Task: estimate the DFT-PBEsol result for dilithium cuprate (C2/m) (remark: doubtful: the moment doesn't fit the electron count, so bands are partly filled on this k-mesh).
Answer: mean density of states in a window of roughly ±0.4 eV centred on EF 0.164 states/eV per atom, spin polarisation in the vicinity of the Fermi level 3.40 % and largest single-site spin moment (m_max) 0.548 μB
Experiment gives Li2CuO2 (Immm) an ordered moment of 0.96 μB (for Cu, with the whole moment ascribed to copper, at 1.5 K, by neutron diffraction, on a powder).

Q: What does PET-OMat-S (machine-learned potential) give for a (111) slab of YbPb3 intermetallic (Pm-3m) (film thickness 11.1 Å)?
A: The γ_surf is 0.32 J m-2.

Task: estimate the DFT-HSE06 result for a (110) surface slab of RuNi2Cu2Al5 intermetallic (slab thickness of about 8 Å, indexed in the ordered cell, Al atoms nearest the surface replaced with Pt).
Answer: WF 4.92 eV

Task: estimate the DFT-r2SCAN result for the (101) surface of HfCuGe2 (P4/nmm) (3.5 Å film).
Answer: γ_surf 1.50 J m-2

Task: estimate the DFT-r2SCAN result for MoCo3Al2 intermetallic (P4/mmm).
Answer: length of lattice vector a 2.736 Å, length of lattice vector c 9.375 Å, density 7.729 g/cm3, mean NN distance 2.457 Å and separation of the closest pair of atoms 2.423 Å

Q: What does DFT-PBEsol give for a neutral C interstitial defect (C_i) in Zr2AuAg intermetallic (P4mm) (periodic cell with 32 atoms)?
A: The mean density of states in a window of roughly ±0.4 eV centred on EF is 0.581 states/eV per atom.

Task: estimate the r2SCAN+D3(BJ) result for an As-on-Se substitution (As_Se) (3-fold site) in BiSb5Se2Te7 (P3m1) (1 of 6 replaced).
Answer: length of lattice vector a 4.234 Å, length of lattice vector c 30.26 Å, average distance from the dopant site to its 3 nearest neighbors 2.763 Å and ΔV_atom/V_atom -1.593 %

Q: What does PBEsol+DMFT give for a Mn-on-Mg substitution (Mn_Mg) in cubic magnesium dioxide (1 of 16 replaced)?
A: The largest local d moment surviving at long times in the paramagnet is 4.850 μB and the largest instantaneous d-shell magnetic moment is 4.865 μB.